crystal & symmetry & system & functional & remark & result & lab value \\
\hline
AgAu & R-3m & Cu replacing Ag (CuAg), 1 out of 16 & optB88-vdW & doubtful: it includes the strain energy of another functional's geometry & substitution energy 0.31 eV & - \\
Co & Fm-3m & (111) surface, 12.2 Å film & r²SCAN & - & total magnetic moment per atom 1.80 Bohr magnetons per atom & - \\
Ga2AlP2Sb & - & (11-20)-oriented film, ~8 Å thick, indexed on the ordered crystal's axes & HSE06@PBE & - & calculated E_g^dir 1.856 eV & - \\
MgHg2STe2 & P3m1 & Sb replacing Mg (SbMg), 1 out of 4 & MACE-MPA-0 (machine-learned potential) & - & substitution energy 2.57 eV & - \\
WMoTe4 & Pmn21 & sheet, 2 layers & PBE+D3(BJ) & - & cleavage energy E_cl 0.60 J/m^2 & - \\
K2PbSiTe4 & C2/m & (010) face, 4.2 Å thick film & GGA-PBE & - & E_vac − E_CBM 3.08 eV & - \\
ordered Si0.25Ge0.75 & P-4m2 & - & PET-OMAD-S (machine-learned potential) & - & average volume per atom 22.0 Å^3/atom & - \\
L12 AgAu3 & Pm-3m & Pd replacing Ag (PdAg), 1 out of 8 & PW91 & - & density of states within about 0.4 eV of the Fermi energy 0.284 states/eV per atom & - \\
Zr2TiN3 & P-3m1 & (10-10) face, 8.2 Å thick film & GGA-PBEsol & - & γ_surf 2.93 J/m^2 & - \\
ordered Mg0.2Zn0.8O & I4/mmm & Sn replacing Zn (SnZn) (site 2 of 2), 1 out of 20 & r²SCAN & - & substitution energy 3.00 eV & - \\
CsGaS2-mC16 & - & - & PBE+D3(BJ) & - & calculated max. energy gap near E_F 2.986 eV; calculated E_gap (HOMO-LUMO) 2.986 eV & - \\
ordered Ga0.5Al0.5As0.5P0.5 & Cm & (010) face, 5.9 Å thick film & GGA-PBEsol & - & γ_surf 0.89 J/m^2 & - \\
2H-barium manganese trioxide & P63/mmc & - & MACE-MPA-0 (machine-learned potential) & not the ground state & average volume per atom 14.4 Å^3/atom & volume 13.54 Å³/atom (diffraction) \\
Mo2CSi & Pmn21 & (100) face, 8.9 Å thick film & LDA & - & density of states within about 0.2 eV of the Fermi energy 0.762 states/eV per atom & - \\
Cs2S3 & Cmc21 & (100) surface, 7.8 Å film & vdW-DF-C09 & doubtful: it includes the strain energy of another functional's geometry & γ_surf 0.33 J/m^2 & - \\
Ca4In2N & I41/amd & neutral interstitial C (C_i), supercell size: 28 atoms & GGA-PBEsol & - & density of states within about 0.4 eV of the Fermi energy 0.374 states/eV per atom & - \\
Al4PAs3 & Amm2 & Sn substituting for As (site 2 of 2), 1 in 12 & GGA-PBEsol & - & unit-cell parameter a 3.997 Å; cell length b 7.948 Å; length of lattice vector c 11.43 Å; mean distance between the dopant and its 4 nearest neighbours 2.611 Å; relative change in mean atomic volume 1.671 % & - \\
TiSiC2 & P3m1 & In replacing Si (InSi) (site 2 of 3), 1 out of 9 & RPBE & doubtful: it includes the strain energy of another functional's geometry & substitution energy 3.15 eV & - \\
Li & Im-3m & - & GGA-PBEsol & - & average volume per atom 20.4 Å^3/atom & volume 21.61 Å³/atom (293 K, diffraction) \\
GeSb2Te4 & R3m & - & HSE03 & - & calculated E_g^dir 0.367 eV & - \\
In2SeS & Cm & - & LDA & doubtful: it includes the strain energy of another functional's geometry & ΔH_f -0.58 eV per atom & - \\
ordered AlTe0.25Se0.25S0.5 & P3m1 & - & PBE+D3(BJ) & - & unit-cell parameter a 7.455 Å; length of lattice vector c 16.14 Å & - \\
Nb2W3Mo2 & R3m & neutral W vacancy (VW) (next to 4 Mo, 4 Nb and 6 W), supercell size: 28 atoms & GGA-PBE & - & density of states within about 0.4 eV of the Fermi energy 0.598 states/eV per atom & - \\
NiAl2 & Immm & (001) face, 12.0 Å thick film & PW91 & doubtful: it includes the strain energy of another functional's geometry & γ_surf 1.54 J/m^2 & - \\